DFT results

PtRb2Br2I4 (space group I4/mmm, no. 139), neutral rubidium self-interstitial, relative to the pure elements, supercell of 36 atoms; PET-OMat-S (machine-learned potential); defect formation energy -0.90 eV
AlCo2Si(110) surface (space group P4/mmm, no. 123), 15.2 Å thick; DFT-HSE06; density of states within about 0.2 eV of the Fermi level 0.245 states/eV per atom
Al5P2Sb3 (space group R3m); PET-OMat-S+D3(BJ) (machine-learned potential); lowest optical phonon at the zone centre (negative if imaginary) 36.59 cm⁻¹
RhV (space group Cmmm, no. 65); r2SCAN+SOC; density of states within about 0.2 eV of the Fermi level 0.589 states/eV per atom; mean Fermi velocity 3.119 10⁵ m/s
GaAl5As6 (space group P-4m2), neutral As-on-Al antisite (site 1 of 3), 48-atom cell; mTASK; onset of strong absorption (10 per μm) 3.455 eV; reflectance at 589 nm 22.26 %; refractive index at 589 nm 2.780; extinction coefficient at 589 nm 0.124; refractive index at 193 nm 2.186; extinction coefficient at 193 nm 2.923
CuSr2O3 (space group Immm, no. 71), palladium dopant on a copper site, 1 out of 5; PET-MAD-S 1.6 (machine-learned potential); substitution energy 0.05 eV
Pd3Te4(10-11) surface (space group R-3m, no. 166), 3.5 Å thick; DFT (LDA) (remark: doubtful: it includes the strain energy of another functional's geometry); surface energy 0.63 J/m²
InRhRuHf (space group F-43m, no. 216), aluminum dopant on an indium site, 1 out of 8; optPBE-vdW (remark: doubtful: it includes the strain energy of another functional's geometry); substitution energy -1.21 eV
BiY2PS2 (space group P-4m2, no. 115); DFT-PBEsol; calculated band gap 0.00 eV
α-Ge3N4, lithium dopant on a germanium site (site 1 of 2), 1 out of 12; r2SCAN+rVV10; net spin moment of the cell 3 μB; largest spin moment on one atom 0.635 μB
LaCu2P2 (space group I4/mmm); MVS; density of states within about 0.2 eV of the Fermi level 0.327 states/eV per atom
BaC2 (space group C2/c); r2SCAN+rVV10+SOC; volume 23.0 Å³ per atom
In2Ni(010) surface (space group Fddd, no. 70), 9.4 Å thick; DFT-r2SCAN; work function 4.16 eV
Hg2OCl (space group P-1, no. 2), indium dopant on a mercury site (2-fold site), 1 out of 16; r2SCAN+rVV10; substitution energy -0.86 eV
Fe4Y3Si4 (space group I-43m, no. 217), neutral xenon interstitial, 33-atom simulation cell; r2SCAN+rVV10; density of states within about 0.4 eV of the Fermi level 0.634 states/eV per atom
Ni2Pt2CoFe3 (space group Pmmm, no. 47), neutral nickel vacancy (next to 4 Co, 4 Fe and 4 Pt), 32-atom simulation cell; PBEsol+DMFT; largest lasting moment of a d shell in the paramagnet 2.620 μB; largest instantaneous moment of a d shell 2.831 μB
GaAl5NP3As2 (space group Pm, no. 6); DFT-r2SCAN; density 3.319 g/cm³; mean distance to the nearest neighbour 2.232 Å; lattice constant a 6.559 Å; lattice constant b 3.783 Å; lattice constant c 9.304 Å; β of the conventional cell 90.27 °
chalcopyrite GaAgSe2; PET-MAD-S 1.6+D3(BJ) (machine-learned potential); volume 24.4 Å³ per atom [experiment: volume = 24.26 Å³/atom (diffraction)]
AlScGe (space group P4/nmm, no. 129); r2SCAN+SOC; volume 17.9 Å³ per atom
Mn2FeB2 (space group P4/mbm), S substituting for B, 25% S; WC; density of states within about 0.4 eV of the Fermi level 0.783 states/eV per atom; spin polarisation near the Fermi level 8.17 %; net spin moment of the cell 12.69 μB; largest spin moment on one atom 2.495 μB
AlGaInAs3 (space group C2, no. 5), neutral gallium on the arsenic site (next to 2 Al, 1 Ga and 1 In), relative to the pure elements, supercell of 36 atoms; PBEsol+D3(BJ) (remark: doubtful: it includes the strain energy of another functional's geometry); defect formation energy 2.33 eV
NbHf4CN4 (space group Cm, no. 8); DFT-r2SCAN; lattice constant a 5.547 Å; lattice constant b 3.203 Å; lattice constant c 13.17 Å
AlGaCu4TiSc (space group P4/mmm, no. 123), tin dopant on an aluminum site, 1 out of 4; DFT (LDA) (remark: doubtful: it includes the strain energy of another functional's geometry); substitution energy 0.84 eV
GaCuY2(110) surface (space group Fm-3m, no. 225), 4.9 Å thick; mBEEF; density of states within about 0.2 eV of the Fermi level 0.894 states/eV per atom